a (010)-oriented ordered Sn0.5Ge0.5Te surface in Cm, #8 (8.6 Å film) was studied in HSE03, where its theoretical band gap equals 0.75 eV. Within PW91, a (010)-oriented HfPdSi surface in Pnma, #62 (7.7 Å film) is found to have a theoretical band gap of 0.00 eV. N-phase NaNbO3 was studied in HSE06@PBE, where its theoretical band gap equals 4.70 eV. In experiments on NaNbO3 (Pbcm), the band gap is 3.48 eV. Within HSE06@PBE, a (111)-oriented cubic SrF2 surface (9.9 Å film) is found to have a theoretical band gap of 8.40 eV. LiBiO3 in R-3c, #167 was studied in PBEsol+D3, where its theoretical band gap equals 0.44 eV. Experimentally, LiBiO3 (Pccn) has an optical gap of 1.63 eV (diffuse reflectance). Within HSE06@PBE, a sheet of Bi2Te3 in R-3m (1 layer) is found to have a theoretical band gap of 1.49 eV. In experiments on Bi2Te3 (R-3m), the band gap is 0.1 eV (film, 2 layers, Scanning tunnelling spectroscopy). Within rev-vdW-DF2, As2S3 in C2/m, #12 is found to have a theoretical band gap of 0.89 eV. In experiments on As2S3 (amorphous), the optical gap is 2.4 eV (optical absorption and photoconductivity). Within RPBE, GaNbO4 in Cmmm, #65 is found to have a theoretical band gap of 1.56 eV. A 2D form of Nb2W2MoS10 in Cm, #8 (2 layers) was studied in r²SCAN+D3(BJ)-ATM, where its theoretical band gap equals 0.00 eV. LuTaO4 in C2/m, #12 was studied in HSEsol, where its theoretical band gap equals 5.29 eV. Within HSE06@PBE, Ga3P2As in Imm2, #44 is found to have a theoretical band gap of 1.85 eV. Within HSE03, ordered SnTe0.75Se0.25 in Pm-3m, #221 (remark: doubtful: the step to a band edge, which was taken from another method's bands, may not hold here) is found to have a theoretical band gap of 0.00 eV. a (010)-oriented beta-Li5AlO4 surface (9.6 Å film) was studied in PBE0@PBE, where its theoretical band gap equals 5.35 eV. Within GW (G0W0 from PBE), B2PN in P-4m2, #115 is found to have a theoretical band gap of 1.32 eV. Within PBEsol, BiSbSe3 in Cc is found to have a theoretical band gap of 0.22 eV. YLuAl2O6 in R3 was studied in LAK, where its theoretical band gap equals 5.04 eV. Within r²SCAN+rVV10, the (010) surface of Pb3S2Se in Immm (6.0 Å film) is found to have a theoretical band gap of 1.90 eV. Within PBEsol, CrF2 in P21/c is found to have a theoretical band gap of 0.72 eV. Si5GeN8 in Pm was studied in HSE06@PBE, where its theoretical band gap equals 5.42 eV. a (100)-oriented KAuCl4 surface in I4/mcm, #140 (3.5 Å film) was studied in LDA, where its theoretical band gap equals 1.84 eV. Within HSEsol, a sheet of ZnAl2P2I2 is found to have a theoretical band gap of 2.50 eV. A 2D form of Bi2Sb2SeTe5 in P2/m, #10 (1 layer) was studied in HSE06, where its theoretical band gap equals 1.10 eV. a (111)-oriented Cu3Au-type La3In surface (8.8 Å film) was studied in PBEsol, where its theoretical band gap equals 0.00 eV. As measured, bulk La3In (Pm-3m) has a band gap of 0 eV (a metal, no gap). ordered Ga0.5Al0.5As in Cm, #8 was studied in PBEsol, where its theoretical band gap equals 1.10 eV.